NbSrNO₂ in P4mm | revPBE0 | theoretical bandgap energy 4.26 eV; vs experiment: NbSrNO2 (alloy, I4/mcm): band gap 1.9 eV (optical absorption edge)
Fe4B3 in C2/c, +1.5% shear strain between [001] and [010] | DFT (PBEsol) | net magnetic moment μ 0.89 μ_B/atom
ZnN₆ in C2, at 6 GPa | vdW-DF2 | median photon energy hν for optical transitions 5.637 eV
In₃Co₄Mg in P4/mmm | hybrid DFT (HSE06) | incompressibility 144 GPa
Bi₇SbS₁₂ in Pm | HSE12 | theoretical bandgap energy 2.17 eV
Ni₄Zr₃Sb₂As₂ in I4̄2m | MACE-MPA-0 (machine-learned potential) | incompressibility 121 GPa
Cu₃BS₄ in I4̄2m | PET-OMat-S (machine-learned potential) | arithmetic mean of the Voigt and Reuss shear moduli 27.89 GPa | modulus of elasticity (Hill average) 76.21 GPa | elastic stiffness constant C11 117.0 GPa | elastic stiffness constant C12 87.68 GPa | elastic stiffness constant C13 79.57 GPa | elastic stiffness constant C33 126.3 GPa
Be5Fe in F-43m, spins alternating (001) planes | DFT (PBEsol) | mean atomic volume 8.1 Å³ per atom